Calculated properties

[DFT-r2SCAN] Li9 Y1 [P4/nmm]: calculated E_gap = 0.00 eV
[r2SCAN+rVV10] Sr5Sb2O2 [Pbam]: m_e* = 0.42 m₀
[DFT-r2SCAN] O8 P2 Si1 Sr1 [P3̄]: mass density = 3.72 g cm⁻³, formation energy ΔE_cp relative to the most competing phases = 14 meV per atom, atomisation energy per atom = 5.80 eV/atom
[DFT-r2SCAN] B1 Li1 O4 Zn2 [Pc]: calculated E_gap = 2.91 eV
[rev-vdW-DF2] H3 Li4 [P3̄m1]: mass density = 0.76 g cm⁻³, formation energy ΔE_cp relative to the most competing phases = 54 meV per atom, DOS(E_F) = 0.06 per eV per atom
[PBEsol, Reuss's bound at 300 K] C1 Lu2 Sn1 [P6₃/mmc]: PBEsol Reuss bulk modulus K_R at room temperature = 88.2 GPa
[r2SCAN+rVV10] 1T-Nb₂CS₂: atomic volume = 16.1 Å³ per atom; vs observed: volume = 15.82 Å³/atom (diffraction)
[DFT-PBEsol] Si1 Tc1 [P6̄m2]: mass density = 7.58 g cm⁻³, DOS(E_F) = 0.29 per eV per atom; vs observed: Si1 Tc1 (P213): density = 7.848 g/cm³ (X-ray)
[DFT-HSE06] bismuthyl nitrate [Cm]: calculated E_gap = 2.46 eV
[DFT-r2SCAN] Ba3Zr2S7 [I4/mmm]: high-frequency dielectric constant = 7.08
[DFT-r2SCAN] B2 Pd3 Sr1 [P6/mmm]: spectral width of the hyperbolic region = 0.00 eV, chroma C* = 9, lightness L* = 80, a* (CIE 1976 L*a*b*) = -5, b* value = 7, lowest principal plasma energy = 3.21 eV
[DFT-r2SCAN] Bi1 Na1 Sn2 Te4 [C2/m]: ΔH_f = -0.45 eV/atom